First-principles data

TbMnHg$_3$ (#221) | GGA-PBE | a 6.979 Å
Na$_3$LiZn$_2$S$_4$ (#44), +2.4% strain applied along the [100] axis | r²SCAN | a 3.988 Å | unit cell dimension b 8.525 Å | c-axis length 11.72 Å | D$_{calc}$ 2.791 g/cm³ | mean nearest-neighbor separation 2.483 Å | shortest Li–neighbor distance in the first coordination shell 2.307 Å
Cu$_2$SnGeO$_6$ (#146) | GGA-PBEsol | a 5.113 Å | c-axis length 13.66 Å | D$_{calc}$ 6.675 g/cm³ | mean nearest-neighbor separation 1.954 Å
InGa$_5$N$_6$ (#8) | GGA-PBEsol | a 11.96 Å | unit cell dimension b 3.233 Å | c-axis length 7.720 Å | D$_{calc}$ 6.316 g/cm³ | mean nearest-neighbor separation 1.957 Å | conventional unit cell angle β 105.3 deg
CaB$_6$ (#221) | GGA-PBEsol | a 4.130 Å | D$_{calc}$ 2.474 g/cm³ | mean nearest-neighbor separation 1.860 Å [expt.: a = 4.15 Å (CaB6 type (D21)), density = 2.43 g/cm³ (D2_1)]
CdZnNbVO$_7$ (#1), -2% (001) biaxial strain | GGA-PBE | a 5.256 Å | unit cell dimension b 5.321 Å | c-axis length 6.007 Å | D$_{calc}$ 4.580 g/cm³ | mean nearest-neighbor separation 1.822 Å | shortest Nb–neighbor distance in the first coordination shell 1.849 Å
Zn4S3Se (Pm), +1.5% uniaxial strain along [001] | r²SCAN | a 6.305 Å | unit cell dimension b 3.832 Å | c-axis length 6.774 Å | D$_{calc}$ 4.430 g/cm³ | mean nearest-neighbor separation 2.349 Å | shortest S–neighbor distance in the first coordination shell 2.327 Å
Hf$_2$ZrNbO$_8$ (#25), -1% (001) biaxial strain | GGA-PBE | a 3.555 Å | unit cell dimension b 3.556 Å | c-axis length 10.46 Å | D$_{calc}$ 8.406 g/cm³ | mean nearest-neighbor separation 2.051 Å | shortest O–neighbor distance in the first coordination shell 2.032 Å
Ag$_2$CO$_3$ (#11) | r²SCAN | a 3.174 Å | unit cell dimension b 9.658 Å | c-axis length 4.906 Å | D$_{calc}$ 6.101 g/cm³ | mean nearest-neighbor separation 1.599 Å | conventional unit cell angle β 93.60 deg [expt.: a = 4.852, b = 9.549, c = 3.254 Å (295 K, synchrotron X-ray powder diffraction, on the paper's own axes), density = 6.077 g/cm³ (298 K)]
LaInO3 (R-3c), -2% uniaxial strain along [0001] | GGA-PBEsol | a 5.909 Å | c-axis length 13.66 Å | D$_{calc}$ 7.277 g/cm³ | mean nearest-neighbor separation 2.181 Å | shortest O–neighbor distance in the first coordination shell 2.146 Å | distance from O to its farthest first-shell neighbor 2.323 Å
Co2PtNiSi4 (Pm), -1% biaxial strain in the (001) plane | GGA-PBEsol | a 5.091 Å | unit cell dimension b 3.294 Å | c-axis length 5.848 Å | D$_{calc}$ 8.195 g/cm³ | mean nearest-neighbor separation 2.271 Å | shortest Co–neighbor distance in the first coordination shell 2.218 Å
LaZrNO$_2$ (#51), pressure: 5 GPa | r²SCAN | a 5.938 Å | unit cell dimension b 3.953 Å | c-axis length 5.982 Å | D$_{calc}$ 6.531 g/cm³ | mean nearest-neighbor separation 2.141 Å | shortest La–neighbor distance in the first coordination shell 2.411 Å